{"compound": "trigonal Pt2Ga2Al", "space_group": "P-3m1", "system": "on the lattice of Ni2Ga2Al", "method": "DFT (PBEsol)", "resistivity times mean free path, ρλ (along c) [10⁻¹⁶ Ω m²]": 19.68}
{"compound": "tetragonal TiSnO4", "space_group": "I41md", "method": "DFT (r2SCAN)", "remark": "without LO-TO splitting", "highest zone-center phonon [cm-1]": 780}
{"compound": "AuInTe2", "space_group": "P1", "system": "+1.6% biaxial strain in the (001) plane", "method": "DFT (PBEsol)", "remark": "doubtful", "mean electronic relative permittivity": 15.48, "long-wavelength refractive index (mean over directions)": 3.934, "lab value": "AuInTe2 (chalcopyrite, I-42d): refractive index 3.3 (film, at 650 nm)"}
{"compound": "triclinic Al3InN2PAs", "space_group": "P1", "method": "AM05", "remark": "doubtful: it includes the strain energy of another functional's geometry", "energy of mixing from In4N2PAs and Al4N2PAs in the I-4 structure [meV/atom]": -2.350}
{"compound": "zinc-blende InSb", "space_group": "F-43m", "method": "SOGGA", "volume [Å³/atom]": 34, "lab value": "volume 33.85 Å³/atom (diffraction)"}
{"compound": "SiGe", "space_group": "R-3m", "method": "DFT (PBEsol)", "lowest optical phonon at the zone centre (negative if imaginary) [cm⁻¹]": 81.40, "mean lattice thermal conductivity at 300 K [W/(m K)]": 51.95, "lattice thermal conductivity across the c axis at 300 K [W/(m K)]": 54.90, "lattice thermal conductivity along the c axis at 300 K [W/(m K)]": 46.03, "mean lattice thermal conductivity at 300 K with a single isotope of each element [W/(m K)]": 58.09}
{"compound": "trigonal Ba2CaSrTaNbO9", "space_group": "P3m1", "method": "AM05", "volume [Å³/atom]": 15}
{"compound": "hexagonal Mg3Rh2PtIn3", "space_group": "P-62m", "method": "hybrid DFT (HSE06)", "formation energy [eV/atom]": -0.6}
{"compound": "Sn2Si3", "space_group": "Imm2", "method": "DFT (r2SCAN)", "longest distance from Si to its first shell of neighbours [Å]": 2.591}
{"compound": "half-Heusler TaIrGe", "system": "+2.4% biaxial strain in the (110) plane", "method": "DFT (PBEsol)", "energy relative to the unstrained cell [meV/atom]": 19.69, "mean in-plane stress, positive in tension [GPa]": 7.420}
{"compound": "hexagonal NaCdAs", "space_group": "P-6m2", "method": "PET-MAD-S 1.6 (machine-learned potential)", "elastic constant C44 [GPa]": 0.82, "Poisson's ratio (Hill average)": 0.396}
{"compound": "cubic LaScAl2", "space_group": "Fm-3m", "method": "HISS", "density of states within about 0.2 eV of the Fermi level [states/eV per atom]": 0.321, "mean Fermi velocity [10⁵ m/s]": 5.797}